Calculated properties

Crystal, Symmetry, System, experimental value, Method, Remark, Result
MgIn2SiO6, I4/m, -, -, HSE06, -, computed band gap 2.30 eV
InAlNSb, P3m1, -, -, PBE+D4, doubtful, mean Fermi velocity 4.415 10⁵ m/s
TaNbP2, Fmm2, -, -, rev-vdW-DF2, doubtful: it includes the strain energy of another functional's geometry, energy relative to the Pmm2 order 0.129 meV/atom
Hg3SeTe2, P3m1, on the lattice of Cd3SeTe2, -, PET-OMAD-S (machine-learned potential), -, elastic constant C44 9.69 GPa; Poisson's ratio (Hill average) 0.387; longitudinal speed of sound in a polycrystal 2.756 km/s; transverse speed of sound in a polycrystal 1.183 km/s; elastic Debye temperature 125.2 K
RbCuTiN2, P-4m2, +3% uniaxial strain along [100], -, PBEsol, -, "hole mass (harmonic mean over directions) 1.145 m_e; energy relative to the unstrained cell 6.561 meV/atom; uniaxial stress, positive in tension 4.355 GPa"
α-TiBr3, -, -, -, vdW-DF2, -, largest spin moment on one atom 0.918 μB
L12 Ni3Ge, -, 8 GPa, -, AM05, -, volume 10.7 Å³/atom
Ruddlesden-Popper Ba2SnO4, I4/mmm, -, volume = 16.17 Å³/atom (diffraction), PET-OMAD-S+D3(BJ) (machine-learned potential), -, volume 15.9 Å³/atom